First-principles data

When the (111) surface of Cs2ThCl6 (Fm-3m) (12.3-Å-thick slab) is calculated with HSEsol, the computed min. direct gap is 6.572 eV.
We ran HSE06 on the (100) surface of AgCuIn2S4 (I-42m) (5.6-Å-thick slab) and found that its computed min. direct gap is 2.565 eV.
We ran HISS on the (100) surface of Cd3Zn2S5 (C2) (8.9-Å-thick slab) and found that its computed min. direct gap is 2.758 eV.
We ran HSE06 on the (10-10) surface of Pb3CdS2Se2 (R-3m) (6.0-Å-thick slab) and found that its computed min. direct gap is 1.259 eV.
When the (110) surface of Rb3RhH6 (Fm-3m) (12.2-Å-thick slab) is calculated with HSE06, the computed min. direct gap is 3.237 eV.
When the (110) surface of BaCaHgBi2 (Cmc21) (9.4-Å-thick slab) is calculated with PBEsol, the computed min. direct gap is 0.555 eV.
We ran PBEsol on the (010) surface of SnGeTe2 (Cm) (10.7-Å-thick slab) and found that its computed min. direct gap is 0.520 eV.
We ran PBEsol+D3(BJ) on the (100) surface of Mg3ZnO4 (P4/nmm) (4.5-Å-thick slab) and found that its computed min. direct gap is 0.361 eV.
When the (11-20) surface of CsBiSTe (R3m) (6.5-Å-thick slab) is calculated with HSE06, the computed min. direct gap is 1.892 eV.
We ran PBEsol on a (010) film of HCdOF (about 11 Å thick (on the ordered crystal's own axes)) and found that its computed min. direct gap is 2.102 eV.
We ran HSE06 on MgZnS2 (P3m1) and found that its computed min. direct gap is 3.639 eV.
When the (100) surface of IrSbS (Pca21) (6.0-Å-thick slab) is calculated with HSE06, the computed min. direct gap is 1.120 eV.
We ran mBEEF on Hf3TiS5Se3 (Cm) and found that its computed min. direct gap is 0.837 eV.
When the (010) surface of In5N2P3 (Cm) (5.8-Å-thick slab) is calculated with PBEsol, the computed min. direct gap is 0.799 eV.
When FrPbCO3F (P-6m2) is calculated with r²SCAN+rVV10, the computed min. direct gap is 4.151 eV.
When BaBiS2F (P4/nmm) is calculated with HSE06, the computed min. direct gap is 1.345 eV.
When CuAlSSe (Cc) is calculated with HSE06, the computed min. direct gap is 2.675 eV and the harmonic mean of the directional hole effective masses is 0.554 m_e.
When an ultrathin sheet of HfZrS2Se2 (P21/m) (4L) is calculated with HSE06+D3, the computed min. direct gap is 1.450 eV.
When the (10-10) surface of caesium hexafluoroplatinate(IV) (P-3m1) (10.7-Å-thick slab) is calculated with TASK, the computed min. direct gap is 3.462 eV.
When the (100) surface of Hg5S3Se2 (C2) (18.9 Å film) is calculated with HISS+SOC, the computed min. direct gap is 1.321 eV.
We ran sX-LDA on the (0001) surface of AcAt3 (P63/m) (12.3-Å-thick slab) and found that its computed min. direct gap is 2.978 eV.
We ran HSEsol on the (11-20) surface of BeZnS2 (Cm) (5.4-Å-thick slab) and found that its computed min. direct gap is 3.382 eV.
When the (010) surface of Rb2NiS2 (Immm) (10.7-Å-thick slab) is calculated with HSE06, the computed min. direct gap is 1.540 eV.
We ran vdW-DF2 on Rb2AgVSe4 (Fddd) and found that its computed min. direct gap is 1.167 eV.
We ran BEEF-vdW on BaMgAsH (P4/nmm) and found that its computed min. direct gap is 1.606 eV.
When the (11-20) surface of HgZn2S2Se (P3m1) (6.0-Å-thick slab) is calculated with HISS+SOC, the computed min. direct gap is 2.949 eV.
We ran HSE06+D3 on LaHCl2 (R3m) and found that its computed min. direct gap is 5.769 eV.
We ran HSE06 on the (11-20) surface of HgSnS (P3m1) (7.9-Å-thick slab) and found that its computed min. direct gap is 1.747 eV.
When MgBi2O6 (P42/mnm) is calculated with evGW0@r²SCAN, the computed min. direct gap is 1.189 eV. As measured, it has a band gap of 1.8 eV (powder, optical band gap).
When the (11-20) surface of CdHg3Se2Te2 (R3m) (11.2-Å-thick slab) is calculated with PBEsol, the computed min. direct gap is 0.504 eV.
We ran HSE06 on the (010) surface of InAlSe2 (Cc) (4.3-Å-thick slab) and found that its computed min. direct gap is 2.256 eV.
When the (010) surface of InGa3PSb3 (P1) (6.4-Å-thick slab) is calculated with PBEsol, the computed min. direct gap is 0.358 eV.